Calculated properties

Compound & Symmetry & System & measured & Method & Remark & Result \\
\hline
AlInO$_{3}$ & Cm & - & - & LDA & - & formation enthalpy -2.54 eV/atom \\
Ni$_{8}$CoPt$_{3}$ & Pmmm & in the Fe$_{3}$CoNi$_{8}$ lattice & - & PBEsol & - & mean nearest-neighbour (NN) spacing 2.451 Å; average nearest-neighbor distance at the 12-coordinate Pt site 2.464 Å \\
Pt$_{6}$Si$_{5}$ & P2$_{1}$/m & -3% [010] uniaxial strain & - & LDA & - & N(E) within ~0.4 eV of E$_{F}$ 0.165 states/eV per atom \\
Ru$_{3}$W & Pm$\bar{3}$m & - & - & PBEsol & - & elastic constant C$_{44}$ 248.6 GPa; Voigt-Reuss-Hill Poisson ratio ν$_{VRH}$ 0.268; longitudinal sound velocity v$_{l}$ (polycrystalline) 6.393 km/s; isotropic aggregate V$_{S}$ 3.600 km/s; elastic Debye temperature θ$_{D}$ 495.7 K \\
In2HfNbSi2 & P-3m1 & - & - & SevenNet-0 (machine-learned potential) & - & lowest zone-center optical phonon frequency (negative if imaginary) -38.85 cm⁻¹ \\
high quartz (SiO$_{2}$) & - & -2.4% [1$\bar{1}$00] uniaxial strain & unstrained SiO2 (P6222): volume 13.23 Å³/atom (diffraction) & SevenNet-0 (machine-learned potential) & - & average volume per atom 13.9 Å³/atom \\
YSc & R$\bar{3}$m & in the CeY lattice & - & PBE & - & Fermi-surface average of v$_{F}$ 2.345 10⁵ m/s \\
MnEuO$_{2}$ & R$\bar{3}$m & +2% (0001) biaxial strain & - & PBE & not the ground state & magnetic moment 2.87 μB/atom \\
AlGa$_{2}$ScO$_{6}$ & R3 & - & - & PBE & - & average volume per atom 10.1 Å³/atom \\
Hg$_{2}$CdS$_{3}$ & P3m1 & - & - & LDA & - & average volume per atom 24.8 Å³/atom \\
Sr2RuTiO6 & P4/mmm & - & - & MACE-MPA-0 (machine-learned potential) & - & formation enthalpy -2.60 eV/atom \\
spinel Al$_{2}$CdS$_{4}$ & Fd$\bar{3}$m & - & - & SevenNet-0 (machine-learned potential) & - & polycrystalline shear modulus in the Voigt-Reuss-Hill approximation 27.75 GPa; Young's modulus (Voigt–Reuss–Hill average) 75.03 GPa; elastic constant C$_{11}$ 103.5 GPa; elastic constant C$_{12}$ 74.96 GPa; elastic constant C$_{44}$ 43.20 GPa \\
WTiN$_{2}$ & P$\bar{6}$m2 & - & - & PBEsol+SOC & doubtful: the average over energy may be far from the value at the Fermi level itself, and can even change the other way & N(E) within ~0.2 eV of E$_{F}$ 0.474 states/eV per atom \\
Cu$_{2}$HgAgLa$_{4}$Sb$_{8}$ & I$\bar{4}$2m & -1% [001] uniaxial strain & - & PBE & - & mean lateral strain ε$_{lat}$ 0.257 % \\
Al$_{3}$B$_{3}$N$_{5}$As & Cm & - & - & PBEsol & - & calculated band gap 1.09 eV \\
NbW$_4$GeSi$_9$ & I4mm, no. 107 & - & - & PBE & - & average volume per atom 14.1 Å³/atom \\
TaAlO$_{4}$ & Cmc2$_{1}$ & +3% [001] uniaxial strain & unstrained TaAlO4 (C2/m): volume 11.73 Å³/atom (diffraction) & PET-OMat-S (machine-learned potential) & - & average volume per atom 12.5 Å³/atom \\
Na2TaNbO6 & P4/mmm & - & - & MACE-MPA-0+D3(BJ) (machine-learned potential) & - & formation enthalpy -2.71 eV/atom \\
CoMnTe$_{2}$S$_{2}$ & Pm & +1.2% (001) biaxial strain & - & PBE & doubtful & distance from S to its farthest first-shell neighbor 2.819 Å; strain component in the direction normal to (001) -0.357 % \\
PtPdNi2Ge4 & Pm & +2.25% biaxial strain in the (001) plane, other dimensions held & - & PBEsol & - & N(E) within ~0.2 eV of E$_{F}$ 0.317 states/eV per atom; strain energy 14.90 meV per atom; mean in-plane normal stress in the tension-positive convention 6.987 GPa \\
TaSbO$_{5}$ & P2/m & - & - & PBEsol+U & - & average volume per atom 12.5 Å³/atom \\
Co$_{2}$Mn$_{2}$N & P4/mmm & - & - & PET-OMat-S (machine-learned potential) & - & formation enthalpy -0.11 eV/atom \\
HgK$_{4}$As$_{2}$ & R$\bar{3}$m & - & - & PET-MAD-S 1.6+D3(BJ) (machine-learned potential) & - & lowest zone-center optical phonon frequency (negative if imaginary) 33.91 cm⁻¹ \\
TiSi & Cmmm & - & - & RPBE & - & N(E) within ~0.2 eV of E$_{F}$ 0.586 states/eV per atom \\
Hf$_{2}$SiN$_{3}$ & C2/m & - & - & PBEsol & - & average nearest-neighbor distance at the 6-coordinate Si site 2.009 Å \\
InS & Fm-3m & - & - & PBE & doubtful: it includes the strain energy of another functional's geometry & E − E(Pnnm) 106.8 meV per atom \\
CsRbPt3S4 & Cmcm & - & - & PBEsol & - & formation enthalpy -0.76 eV/atom \\
TiO2 & P6222 & at 6 GPa & TiO2 (anatase, I41/amd) at ambient pressure: smallest direct gap 3.5 eV & PBE & - & calculated direct gap E$_{g}$,dir 3.789 eV \\
zinc-blende InSb & - & +3% (001) biaxial strain & - & r2SCAN & - & lowest zone-center optical phonon frequency (negative if imaginary) 166.4 cm⁻¹ \\
WSeTe & - & sheet & - & PBE & doubtful & EA 3.93 eV \\
Co$_{12}$TaTi$_{3}$ & R$\bar{3}$m & +1.2% (0001) biaxial strain & - & LDA & - & strain component in the direction normal to (0001) -0.658 % \\
SnPbSSe & Amm2 & - & - & rev-vdW-DF2 & - & direction-averaged hole mass m$_{h}$ (harmonic mean) 0.143 m0 \\